Simulation summary

AcLaTl2Te3Se in C2/m, ε_biax = +1% in the (001) plane
functional: PBE0
calculated E_gap: 2.51 eV

Zn3In2Se6 in R3
functional: HSE06
calculated E_gap: 1.91 eV

CrZn12 in Im-3, keeping the CrAl12 lattice
functional: HSE12s
calculated E_gap: 0.00 eV

FeCo2Ga in Fm-3m
functional: BEEF-vdW
calculated E_gap: 0.00 eV
observed: band gap 0 eV (metallic, no gap)

SrZrSb2 in R-3m
functional: MS2
calculated E_gap: 0.00 eV

Rb6GaBAs4 in C2, on the lattice of Cs6GaBAs4
functional: HSE06
calculated E_gap: 1.38 eV

VSn4Te10 in P-3m1, uniaxial ε_[11-20] = -3%, ε_⊥ = 0
functional: HSE06+D3(BJ)
calculated E_gap: 0.00 eV

wolframite-type nickel(II) molybdate in P2/c
functional: TASK
calculated E_gap: 1.32 eV
observed: band gap 1.7 eV (polycrystal, 295 K, optical reflectance edge)

CrMn2Cl6 in C2/m
functional: HSE06
calculated E_gap: 2.65 eV

LiIr2CuO6 in R3, on the lattice of LiIr2AgO6
functional: LAK
calculated E_gap: 0.00 eV

KRb3I4 in Cmmm
functional: r2SCAN-L
calculated E_gap: 4.30 eV

TaPt2S2Se4 in P3m1, keeping the TaSn2S2Se4 lattice
functional: HSE06
calculated E_gap: 0.00 eV